Calculated properties

Compound, Space group, Theory, Average volume per atom [Å³/atom], measured
SrLuCuS3, Cmcm, HSEsol, 21, "volume = 21.15 Å³/atom (298 K, diffraction)"
CsMo3Te6, P-1, r2SCAN+rVV10, 32, -
CdWCl6, "P-6m2, No. 187", r2SCAN+D4, 35, -
CrVF6, "R-3, No. 148", r2SCAN+rVV10, 12, -
VMnCo2, "Fm-3m, No. 225", PBE, 12, -
PN2H (phospham), "P212121, No. 19", r2SCAN, 10, -
TiFe6Co3, P4/mmm, PBE, 12, -
DyAsO4, I41/amd, PBE, 13, volume = 13.10 Å³/atom (diffraction)
RbMn2AsS, "Pnma, No. 62", r2SCAN+rVV10, 23, -
Li2PbCl6, P-31c, r2SCAN+rVV10, 22, -
spinel Lu2MgS4, -, r2SCAN+rVV10, 23, volume = 23.44 Å³/atom (diffraction)
cubic Ba2BiTaO6, "Fm-3m, No. 225", HSE06, 16, -
CaAlGe, P-6m2, PBE, 23, -
Te4Se5, "P1, No. 1", r2SCAN+rVV10, 30, -
Mg5Ag, P-62m, r2SCAN, 21, -
Fe4ZrN5, "R3m, No. 160", r2SCAN, 12, -
Cs2ReOF4, P4/mmm, PBE, 23, -
rutile-type zirconium oxide, "P42/mnm, No. 136", r2SCAN, 13, ZrO2 (P21/c): volume = 11.70 Å³/atom (diffraction)
Cs6O2IBr, "P-6m2, No. 187", r2SCAN+rVV10, 37, -
CsLi5O3, "Pmma, No. 51", PBE, 14, -
LiClO4 (lithium perchlorate), "P-43m, No. 215", r2SCAN, 11, LiClO4 (Pnma): volume = 12.05 Å³/atom (diffraction)
GaAlCl4 (gallium(I) tetrachloroaluminate), "Pnna, No. 52", r2SCAN+rVV10, 26, -
Ba2Ca2Sb2O, "I4/mmm, No. 139", r2SCAN+rVV10, 30, -
BS, R-3m, r2SCAN+rVV10, 14, -